trigonal TaWMo2Se8 [P3m1], ε_biax = +2% in the (0001) plane, all other strains zero | PBE+D3(BJ) | average DOS within approximately ±0.4 eV of the Fermi level 0.196 states/eV per atom | strain energy E_s 10.58 meV/atom | mean biaxial stress (tension positive) 4.153 GPa
BiTeCl [P63mc] | LDA | computed minimum direct energy gap 1.076 eV; vs experimental value: band gap = 0.77 eV (an absorption edge that doping may raise slightly, at 5 K, by infrared transmission, on thin flakes)
InGaN2 [Pmc21] | LDA | computed minimum direct energy gap 0.563 eV; vs experimental value: In0.5Ga0.5N (alloy, wurtzite, P63mc): band gap = 1.75 eV (film, 295 K, optical absorption)
monoclinic YAl3N4 [Cm] | PBE | V/N 12.4 Å3/atom
rhombohedral MgZnO2 [R-3m] | rigid-ion Morse (force field) | shear modulus (VRH average) 106.8 GPa | modulus of elasticity (Hill average) 267.1 GPa | ΔE relative to Pmc21 -94.60 meV/atom
NbSSe [P-3m1] | PBE+D3(BJ) | V/N 19.9 Å3/atom
In3Sc3B2N8 [P3m1] | MACE-MPA-0 (machine-learned potential) (remark: without LO-TO splitting) | maximum zone-center phonon frequency (no LO-TO splitting) 1033 cm^-1
trigonal Bi4P2Te5Se [P3m1], (10-10) biaxial strain, ε = -2% | PBEsol | strain energy E_s 6.222 meV/atom | mean biaxial stress (tension positive) -1.773 GPa
zinc-blende SiGe [F-43m] | SevenNet-l3i5 (machine-learned potential) | shear modulus (VRH average) 39.86 GPa | modulus of elasticity (Hill average) 102.4 GPa | C11 122.7 GPa | C12 57.28 GPa | C44 45.48 GPa | isotropic Poisson ratio (VRH) 0.284
orthorhombic WMoO6 [Pmc21] | vdW-DF-C09 | average electron effective mass 0.77 mₑ
monoclinic zinc metasilicate (ZnSiO3) [C2/m], at p = 6 GPa | PBE | computed VBM–CBM gap 2.74 eV
tetragonal Fe2Co3Ag3 [P4mm], under uniaxial strain of -0.75% in the [001] direction | PBEsol | V/N 13.2 Å3/atom